Computed values

PBEsol run on Fr2MoCuI6 in Fm-3m, #225, at 1.5 GPa (remark: not the ground state) finished: largest atomic spin magnetic moment = 2.340 μ_B
HSE06 run on HfNbTi2C4 in Cmmm (remark: doubtful: it includes the strain energy of another functional's geometry) finished: enthalpy of formation = -0.94 eV atom⁻¹
r²SCAN run on Cd2Mg3ZnTe6 in P1, #1 finished: mean Mg–neighbor distance (4 nearest neighbors) = 2.792 Å
r²SCAN run on Cu2AgSbTe4 in C2/m finished: D_calc = 7.018 g cm⁻³, mean nearest-neighbour (NN) spacing = 2.722 Å, unit-cell parameter a = 11.37 Å, b = 8.226 Å, lattice parameter c = 4.387 Å, conventional-cell β = 90.75 degrees
r²SCAN+D3(BJ) run on Ta2Sn2S7Se in P3m1, -1.5% uniaxial strain along [11-20] (remark: without LO-TO splitting) finished: highest phonon wavenumber at q = 0 (without LO–TO splitting) = 391 1/cm
HLE16 run on barium difluoride (BaF2) in P-62m, #189 finished: theoretical minimum vertical band gap = 8.170 eV; vs measured: BaF2 (Fm-3m): smallest direct gap = 11.0 eV (far-UV reflectance)
PBEsol run on TaMnCoAl in F-43m, #216, at 3 GPa finished: lowest optical-branch frequency at the BZ center (negative for an imaginary mode) = 210.1 1/cm, isotropic average of the lattice thermal conductivity tensor at 300 K = 24.14 W/mK, isotopically pure lattice thermal conductivity κ_pure at 300 K, averaged over x, y and z = 24.14 W/mK
HSE06+D3(BJ) run on C2F6O3 in P-1, at 6 GPa finished: theoretical minimum vertical band gap = 7.942 eV